Calculated properties

HSE06 predicts that W2Ga2Al7 (C2/m, #12) (remark: doubtful: it includes the strain energy of another functional's geometry) has an enthalpy of formation of -0.1 eV atom⁻¹.
MACE-MPA-0 (machine-learned potential) predicts that MgIn2SiO6 (I4/m, #87) has an enthalpy of formation of -2.1 eV atom⁻¹.
MACE-MPA-0 (machine-learned potential) gives YCo2Ni2Sn6 (Fmm2, #42) an enthalpy of formation of -0.3 eV atom⁻¹.
PBEsol gives Ag2CdSnS2Se2 (Fmm2, #42) an enthalpy of formation of -0.3 eV atom⁻¹.
SCAN+rVV10 predicts that InBi2Te4 (R-3m, #166) (remark: doubtful: it includes the strain energy of another functional's geometry) has an enthalpy of formation of -0.2 eV atom⁻¹.
SCAN gives Co3Se4 (C2/m, #12) (remark: doubtful: it includes the strain energy of another functional's geometry) an enthalpy of formation of -0.3 eV atom⁻¹. In experiments on Co0.75Se (alloy, γ), the formation enthalpy is -0.323 eV/atom (298.15 K, recalculated from 700 K with estimated heat capacity, electrochemical cell EMF).
LAK gives HfGe2SiO8 (Immm) an enthalpy of formation of -2.5 eV atom⁻¹.
r2SCAN gives InAl6N7 (Imm2, #44) an enthalpy of formation of -1.4 eV atom⁻¹.
rev-vdW-DF2 gives an atomically thin sheet of Hf2Sn3S9Se (Cm, #8) (1-layer) an enthalpy of formation of -0.9 eV atom⁻¹.
LDA gives Hf3FeRh2 (P4/mmm, #123) (remark: doubtful: it includes the strain energy of another functional's geometry) an enthalpy of formation of -0.7 eV atom⁻¹.
optPBE-vdW predicts that ZrNiCuAl (P-6m2, #187) (remark: doubtful: it includes the strain energy of another functional's geometry) has an enthalpy of formation of -0.5 eV atom⁻¹.
r2SCAN gives Nb2Si (I4/mcm, #140) an enthalpy of formation of -0.6 eV atom⁻¹.
PBEsol gives Mg2In3 (R-3m, #166) an enthalpy of formation of -0.1 eV atom⁻¹.
PET-OMat-S (machine-learned potential) gives MnFe4Pt2Ni3 (P4mm, #99) an enthalpy of formation of -0.1 eV atom⁻¹.
PET-OMAD-S (machine-learned potential) gives VWPd4 (P4/mmm, #123) an enthalpy of formation of -0.2 eV atom⁻¹.
PBEsol gives NiBi (Cmcm, #63) an enthalpy of formation of 0.0 eV atom⁻¹. Experiment gives NiBi (P63/mmc) a formation enthalpy of -7.4 kJ/mol (298.15 K, solution calorimetry in liquid Bi).
r2SCAN predicts that Sc4Ta2BC3 (P1, #1) has an enthalpy of formation of -0.7 eV atom⁻¹.
PET-OMat-S (machine-learned potential) gives Zr4Nb4BiSb3 (Amm2) an enthalpy of formation of -0.4 eV atom⁻¹.
r2SCAN gives WPt8 (I4/mmm) an enthalpy of formation of -0.2 eV atom⁻¹.
PBEsol+D3 gives K3Au3As2 (R-3m) an enthalpy of formation of -0.3 eV atom⁻¹.
r2SCAN predicts that YAu5 (F-43m) has an enthalpy of formation of -0.5 eV atom⁻¹.
TM predicts that RbAgI2 (I-4m2, #119) (remark: doubtful: it includes the strain energy of another functional's geometry) has an enthalpy of formation of -1.0 eV atom⁻¹.
MACE-MPA-0 (machine-learned potential) gives GeO2 (Ibam, #72) an enthalpy of formation of -1.8 eV atom⁻¹. In the lab, GeO2 (phase not stated) shows a formation enthalpy of -128.6 kcal/mol (298 K).
HSE06 predicts that Sc6MoAs2 (P-62m, #189) (remark: doubtful: it includes the strain energy of another functional's geometry) has an enthalpy of formation of -0.8 eV atom⁻¹.